## LiCuHfBr6 (space group R3)
DFT (r2SCAN) results
mass per unit volume: 4.764 g/cm³
⟨dNN⟩: 2.485 Å
lattice constant a: 6.733 Å
lattice parameter c: 19.40 Å
average nearest-neighbor distance around Cu (CN = 3): 2.371 Å
average nearest-neighbor distance around Li (CN = 3): 2.693 Å

## rhombohedral CuGaS₂ (space group R3̄m)
MACE-MPA-0 (machine-learned potential) results
volume: 19.6 Å3/atom
lab value: CuGaS2 (I-42d): volume 18.75 Å³/atom (diffraction)

## chalcopyrite CdGeP2 (space group I-42d)
DFT-LDA results
volume: 21.8 Å3/atom
lab value: volume 22.15 Å³/atom (diffraction)

## monoclinic HfSnTe₄ (space group C2/m)
r2SCAN+D3(BJ) results
remark: doubtful
mean density of states in a window of roughly ±0.2 eV centred on EF: 0.374 states/eV per atom

## trigonal Co₂ZnGe₂ (space group P3̄m1)
PET-OMat-S (machine-learned potential) results
stiffness matrix element C44: 46.49 GPa
Poisson's ratio (Voigt–Reuss–Hill average): 0.311
longitudinal acoustic velocity (polycrystalline average): 5.175 km s⁻¹
vt (polycrystal): 2.709 km s⁻¹
elastic Debye temperature θD: 376.6 K

## VInF3 (space group Pm-3m), -1% biaxial strain in the (111) plane
DFT (r2SCAN) results
volume: 14.5 Å3/atom

## tetragonal AuCuSb₂Se₄ (space group I4̄)
r2SCAN+D3(BJ) results
mh* (harmonic average over directions): 0.558 m₀

## cubic LiScIrSb (space group F4̄3m)
WC results
volume: 16.3 Å3/atom

## Hg2Pb2TeSe3 (space group Fmm2)
DFT (r2SCAN) results
remark: doubtful: the cell and its end members may not have kept one structure
enthalpy of mixing ΔH_mix from the P4̄m2 end members HgPbSe₂ and HgPbTe₂: -1.176 meV/atom

## trigonal LuAl₂Si₂ (space group P3̄m1)
rev-vdW-DF2 results
lowest optical phonon frequency at Γ (imaginary shown as negative): 93.74 cm^-1

## orthorhombic MgHg₂S₃ (space group Immm), at the lattice parameters of MgCd₂S₃
DFT (r2SCAN) results
mean density of states in a window of roughly ±0.2 eV centred on EF: 0.230 states/eV per atom

## TaVIn (space group Imma)
MACE-MPA-0 (machine-learned potential) results
lowest optical phonon frequency at Γ (imaginary shown as negative): -60.10 cm^-1

## MgLa2HfO6 (space group R3)
DFT (r2SCAN) results
remark: doubtful
calculated smallest direct gap: 5.004 eV

## Mg2ZnSe2Te (space group I-4m2)
DFT (PBEsol) results
lowest optical phonon frequency at Γ (imaginary shown as negative): 46.41 cm^-1
direction-averaged optical dielectric constant: 5.941
n∞ (orientational average): 2.437

## Ir2Ni (space group P-3m1), +1% uniaxial strain along [11-20]
DFT (PBEsol) results
remark: without LO-TO splitting
ω_max(Γ): 267 cm^-1

## tetragonal CaYSb (space group P4/nmm)
DFT (r2SCAN) results
remark: doubtful
room-temperature resistivity: 77.6 uOhm cm